formula & space group & case & functional & calculated band gap [eV] & experimental value \\
\hline
MnCo2Ge & Fm-3m & -4.5% biaxial strain in the (001) plane, other dimensions held & PBEsol+DMFT & 0.0 & unstrained MnCo2Ge (L21 Heusler, Fm-3m): band gap = 0 eV (metallic, no gap) \\
ZnSiAs2 & R3m & +2% biaxial strain in the (11-20) plane & DFT-HSE06 & 0.0 & unstrained ZnSiAs2 (chalcopyrite, I-42d): band gap = 1.7 eV (298 K) \\
RbAsH2 & Imm2 & - & DFT-r2SCAN & 2.0 & - \\
Cs2Be2Br3Cl3 & P1 & - & optPBE-vdW & 5.0 & - \\
PtZn2Al & Pmmn & - & DFT-r2SCAN & 0.0 & - \\
Ba8Sb3P & Amm2 & - & r2SCAN+SOC & 0.0 & - \\
TaAs & Immm & on the lattice of TaSi & DFT-HSE06 & 0.0 & - \\
Ni2BiPO7 & Cm & on the lattice of Ni2VPO7 & PBEsol+DMFT & 2.4 & - \\
HfAgSi & P-6m2 & - & rSCAN & 0.0 & - \\
Ta2TiN3 & Cm & - & DFT-r2SCAN & 0.0 & - \\
CsPbBr3 & I4/mcm & - & DFT-HSE06 & 2.5 & - \\
BaMgAg2Au & Imm2 & - & HISS & 0.0 & - \\